[PET-OMat-S+D3(BJ) (machine-learned potential)] GaAl₃As₄ [P4̄3m], (001)-plane biaxial strain: +1.5%: mean atomic volume = 23.2 Å³ per atom
[LDA] Ga₂Se₃ (gallium(III) selenide) [R3̄c]: mean atomic volume = 20.8 Å³ per atom; vs measured: Ga2Se3 (Cc): volume = 24.56 Å³/atom (diffraction)
[optB86b-vdW] InAl₂AsSb₂ [P3m1]: mean atomic volume = 29.4 Å³ per atom
[BEEF-vdW] InAlO₃ [C2/m]: mean atomic volume = 12.1 Å³ per atom